Calculated properties

## silver telluride (space group Pmmn)
r2SCAN results
enthalpy of formation: -0.09 eV atom⁻¹
experiment: Ag2Te (P21/c): formation enthalpy = -37.22 kJ/mol (tabulated standard enthalpy of formation)

## TlWF6 (space group P-1)
r2SCAN+U results
onset of opposite-spin states below the top of the valence band: 2.23 eV
onset of opposite-spin states above the bottom of the conduction band: 0.46 eV

## CsTaI6 (space group C2/c)
r2SCAN+rVV10 results
11 component of the elastic stiffness tensor in Voigt notation: 29.7 GPa
12 component of the elastic stiffness tensor in Voigt notation: 7.5 GPa
13 component of the elastic stiffness tensor in Voigt notation: 6.2 GPa
22 component of the elastic stiffness tensor in Voigt notation: 24.2 GPa
23 component of the elastic stiffness tensor in Voigt notation: 7.4 GPa
33 component of the elastic stiffness tensor in Voigt notation: 28.0 GPa

## Zn$_{15}$Co$_{2}$La$_{2}$ (space group R$\bar{3}$m)
r2SCAN results
average Bader volume of La: 22.3 Å3
average Bader volume of Co: 14.2 Å3
average Bader volume of Zn: 15.3 Å3

## RuMgY$_{3}$ (space group Fmmm)
r2SCAN results
Mg-site V$_{zz}$: -0.45 ×10²¹ V/m²
Mg quadrupolar asymmetry parameter η$_{Q}$: 0.31
magnitude of e²qQ/h at the Mg site: 2.17 MHz
highest nuclear quadrupole resonance frequency of magnesium: 0.638 MHz
Ru-site V$_{zz}$: 11.0 ×10²¹ V/m²
Ru quadrupolar asymmetry parameter η$_{Q}$: 0.80

## TaOI$_{2}$Cl (space group C2/m)
HSE06 results
theoretical minimum direct band gap: 1.94 eV
theoretical SOC-corrected band gap: 1.81 eV
theoretical minimum direct band gap with spin-orbit coupling: 1.83 eV

## C7H3ClN4 (space group P21/c)
r2SCAN+rVV10 results
electron mass 10° off the ab-plane normal: 2.3 m_0
electron m* (∥ b): 2.8 m_0
electron mass 10° off the a-axis: 23 m_0

## Fe$_{5}$VHf$_{2}$B$_{2}$ (space group P4/mbm)
r2SCAN results
bulk modulus −V(∂P/∂V): 245 GPa

## SrPd2Ga2 (space group P4/nmm)
r2SCAN results
11 component of the elastic stiffness tensor in Voigt notation: 125 GPa
12 component of the elastic stiffness tensor in Voigt notation: 55.4 GPa
13 component of the elastic stiffness tensor in Voigt notation: 79.8 GPa
33 component of the elastic stiffness tensor in Voigt notation: 107 GPa
44 component of the elastic stiffness tensor in Voigt notation: 30.9 GPa
66 component of the elastic stiffness tensor in Voigt notation: 9.3 GPa

## Fr2NbCl6 (space group Fm-3m)
r2SCAN+rVV10 results
absolute local spin moment on Nb including SOC: 0.64 μ_B
total spin magnetic moment with spin-orbit coupling: 1.00 μB per formula unit

## CoCrP$_{2}$ (space group Pmc2$_{1}$)
HSE06 results
theoretical E$_{g}$: 0.00 eV

## GaGd$_{2}$SbO$_{7}$ (space group Imma)
r2SCAN results
hole mass along the a-axis: 1.8 m_0
hole effective mass along the c axis: 3.2 m_0
effective mass of holes in the b direction: 4.0 m_0

## Zn$_{2}$PdMg$_{3}$ (space group Cmmm)
r2SCAN results
imaginary part of the interband dielectric function at 3 eV: 5.5
imaginary part of the interband dielectric function at 5 eV: 3.1

## NbRuAs (space group Pnma)
r2SCAN results
mean imaginary dielectric constant ε₂ due to interband transitions at wavelengths of 800 to 2500 nm: 40

## Cu$_{3}$O$_{6}$As (space group Cmc2$_{1}$)
r2SCAN results
hole effective mass along the c axis: 4.5 m_0
effective mass of holes in the b direction: 8.2 m_0
hole mass along the a-axis: 11 m_0

## PuMnPbO$_{6}$ (space group P$\bar{3}$1c)
r2SCAN results
E$_{hull}$: 92 meV atom⁻¹
atomization energy per atom: 5.03 eV atom⁻¹
crystal density: 7.78 g cm⁻³
DFT+SOC formation energy: -2.124 eV atom⁻¹

## BaIn6Sn2 (space group P4/mmm)
r2SCAN results
enthalpy of formation: -0.20 eV atom⁻¹

## Ag6InSb (space group P4/mmm)
r2SCAN results
ρλ figure of merit along the worst transport axis: 18.5 ×10⁻¹⁶ Ω m²

## Fe$_{8}$Ba$_{6}$S$_{15}$ (space group I4/m)
r2SCAN results
Fe-site V$_{zz}$: 4.29 ×10²¹ V/m²
Fe quadrupolar asymmetry parameter η$_{Q}$: 0.79

## Pu$_{2}$AgK$_{3}$S$_{6}$ (space group C2/m)
r2SCAN+rVV10 results
potassium 3p occupation number per atom: 6.0
mean energy of the filled potassium 3p states measured from the valence band edge: -13.38 eV
silver 4d occupation number per atom: 9.9
mean energy of the filled silver 4d states measured from the valence band edge: -2.78 eV
plutonium 6d occupation number per atom: 2.4
plutonium 5f occupation number per atom: 5.0

## In$_{2}$RhBa$_{8}$ (space group C2/m)
r2SCAN results
intraband plasma frequency: 1.37 eV
v$_{F}$,rms: 2.04 ×10⁵ m/s
ρ·λ: 60.0 ×10⁻¹⁶ Ω m²
minimum unscreened plasma frequency: 0.99 eV
maximum plasma frequency: 1.62 eV
ρ × λ (best axis): 44.9 ×10⁻¹⁶ Ω m²

## Au$_{5}$Cu$_{2}$Si (space group Cmcm)
r2SCAN results
N(E$_{F}$): 0.25 per eV per atom

## NiCo$_{6}$Fe$_{2}$Y$_{3}$ (space group R$\bar{3}$m)
r2SCAN results
nearest-neighbour Fe–Co distance: 2.41 angstrom
nearest-neighbour Co–Ni distance: 2.51 angstrom
nearest-neighbour Y–Fe distance: 2.92 angstrom
nearest-neighbour Y–Co distance: 2.93 angstrom

## triiron silicide (space group Pm$\bar{3}$n)
r2SCAN results
imaginary part of the interband dielectric function at 3 eV: 12
imaginary part of the interband dielectric function at 5 eV: 5.4